First-principles data

compound & symmetry & system & method & remark & result & experiment \\
\hline
monoclinic SiP & C2/m & - & DFT (LDA) & - & formation energy -0.15 eV per atom & SiP (Cmc21): formation enthalpy = -0.321 eV/atom (298 K, relative to white phosphorus) \\
Sc$_{3}$BiSe$_{2}$Te$_{4}$ & - & isolated sheet & DFT (PBE) & doubtful & electron affinity 4.97 eV & - \\
orthorhombic InSc$_{3}$YN$_{5}$ & Cmcm & - & PET-OMat-S (machine-learned potential) & - & formation energy -1.42 eV per atom & - \\
WC-type NbN & - & - & DFT (PBEsol) & - & volume 10.7 Å³ per atom & volume = 10.44 Å³/atom (diffraction) \\
Hf3ZrO8 & Cmmm & - & hybrid DFT (HSE06) & - & calculated smallest direct gap 5.126 eV & - \\
Pd2CoNiO4 & P2/m & -4.5% uniaxial strain along [001] & DFT (PBEsol) & - & net magnetic moment 0.12 μB per atom & - \\
cubic ZrN & Fm$\bar{3}$m & 10 GPa & revPBE & - & density of states within about 0.2 eV of the Fermi level 0.326 states/eV per atom; mean Fermi velocity 10.34 10⁵ m/s & - \\
monoclinic NiFeB$_{2}$ & P2$_{1}$/m & - & PET-OMat-S (machine-learned potential) & - & volume 7.9 Å³ per atom & - \\